Calculations on rhombohedral BaBiO3 (space group R-3) with GGA-PBEsol yield an atomic volume of 16.5 Å³/atom. In the lab, it shows a volume of 16.58 Å³/atom (diffraction). Calculations on a 2D form of TiSnS2Se2 with GGA-PBEsol yield a mean nearest-neighbour (NN) spacing of 2.496 Å, a thickness t measured between outermost atomic centres of 3.181 Å, an a of 3.507 Å, a length of lattice vector b of 6.373 Å and an avg. NN distance at the Ti site (6 neighbors) of 2.518 Å. With rev-vdW-DF2, we obtain for Sn8C7Ge (space group P3m1) (-0.8% biaxial strain in the (0001) plane) a theoretical E_gap of 0.00 eV. With GGA-PBE, we obtain for cubic EuPbHfTiO6 (space group #216) a ΔHf of -2.83 eV per atom. With GGA-PBE, we obtain for hexagonal Ti6AlSiC4 (space group #187) an atomic volume of 12.4 Å³/atom. Calculations on rhombohedral CsGeBr3 (space group R3m) (+2% biaxial strain in the (0001) plane) with GGA-PBE yield an atomic volume of 39.5 Å³/atom. With GGA-PBEsol, we obtain for rhombohedral MgNi3O4 (space group #166) (-2.4% equibiaxial strain in (11-20)) a largest single-site spin moment (m_max) of 1.232 μ_B, a strain energy per atom of 11.58 meV/atom and an average in-plane stress (σxx + σyy)/2 (tensile > 0) of -8.765 GPa. With GW (G0W0 from PBE), we obtain for rhombohedral ZnSiN2 (space group #166) a theoretical smallest direct gap of 3.834 eV. With r2SCAN meta-GGA, we obtain for SnGe (space group R-3m) an electronic DOS in a window of about ±0.2 eV centered on the Fermi energy of 0.146 states/eV per atom. With PET-OMAD-S (machine-learned potential), we obtain for trigonal SnSi3 (space group #156) (+1.6% equibiaxial strain in (0001)) a strain energy per atom of 5.373 meV/atom and an average in-plane stress (σxx + σyy)/2 (tensile > 0) of 2.283 GPa. With GGA-PBE, we obtain for tetragonal Zn2SnSe2Te (space group #139) (remark: doubtful: it includes the strain energy of another functional's geometry) a ΔHf of -0.21 eV per atom. Calculations on orthorhombic HfTaTi2Si4 (space group #25) (under an applied pressure of 6 GPa) with vdW-DF-cx yield an atomic volume of 14.9 Å³/atom.